{"formula": "Ag₄Zn₂Si₂S₇O", "sg": "P1", "xc": "PBEsol", "energy of formation [eV per atom]": -0.62}
{"formula": "YScGaN3", "sg": "P3m1", "case": "neutral N vacancy (next to 3 Sc and 3 Y), 24-atom cell", "xc": "PBE", "calculated widest gap near the Fermi level [eV]": 0.390, "calculated gap between filled and empty levels [eV]": 0.000}
{"formula": "TlTaS₃", "sg": "Pnma", "lab value": "a = 9.228, b = 3.503, c = 14.209 Å (diffraction, on the paper's own axes)", "xc": "r2SCAN", "lattice constant a [Å]": 9.322, "lattice constant b [Å]": 3.524, "lattice constant c [Å]": 14.46, "density [g/cm³]": 6.731, "mean distance to the nearest neighbour [Å]": 2.511, "shortest distance between two atoms [Å]": 2.241}
{"formula": "α-cristobalite-like carbon dioxide", "case": "neutral C monovacancy, 24-atom host supercell, O-rich regime", "xc": "SevenNet-0 (machine-learned potential)", "defect formation energy [eV]": 4.37}
{"formula": "SnGeO4", "sg": "P21/c", "case": "(001) surface, 4.9 Å film", "xc": "PBEsol", "ionization potential [eV]": 7.39}
{"formula": "ilmenite-type lithium metaarsenate", "case": "Cl substituting for O, 1 out of 24", "xc": "HSE06@PBE", "net spin moment of the cell [μB]": 1, "largest spin moment on one atom [μB]": 0.240}
{"formula": "ScGe2SbS5", "sg": "P3m1", "case": "sheet, 1 layer", "xc": "rev-vdW-DF2", "calculated smallest direct gap [eV]": 0.892}
{"formula": "tantalum(IV) telluride", "sg": "P6₃/mmc", "case": "two-dimensional (2D) nanosheet, 3L", "xc": "PBE+D3(BJ)", "mean distance to the nearest neighbour [Å]": 2.784, "height between the outermost atoms [Å]": 16.94, "mean spacing of the layers [Å]": 6.614}
{"formula": "orthorhombic CaTiO3", "sg": "Pnma", "case": "(001) surface, 10.7 Å film", "xc": "PET-MAD-S 1.6 (machine-learned potential)", "surface energy [J/m²]": 1.17}
{"formula": "orthorhombic lanthanum dititanate", "sg": "Cmc2₁", "case": "neutral La monovacancy (7-fold site), 44-atom supercell, referenced to the pure elements", "xc": "PBE", "defect formation energy [eV]": 12.50}
{"formula": "Ni₂CuAl", "sg": "Pmm2", "case": "(110) slab, 6.2 Å thick", "xc": "PBE", "work function [eV]": 4.79}
{"formula": "HfPdNi₂Ge₂", "sg": "P4mm", "xc": "PBE", "density of states within about 0.4 eV of the Fermi level [states/eV per atom]": 0.851}
{"formula": "FeSi-type RuSi", "sg": "P213", "lab value": "RuSi (phase not stated): formation enthalpy -84.5 kJ/mol (298 K)", "xc": "LDA", "remark": "doubtful: it includes the strain energy of another functional's geometry", "energy of formation [eV per atom]": -0.67}
{"formula": "Sc₃BIn", "sg": "R3̄m", "case": "C substituting for B, 1 out of 7", "xc": "PET-OMat-S (machine-learned potential)", "substitution energy [eV]": -1.53}
{"formula": "ZrTi₃O₈", "sg": "Cmmm", "xc": "r2SCAN+rVV10", "calculated band gap [eV]": 2.26}
{"formula": "magnesium sulphide", "case": "thin (001)-oriented layer, thickness ≈ 10 Å", "xc": "HSE06@PBE", "ionization potential [eV]": 6.23}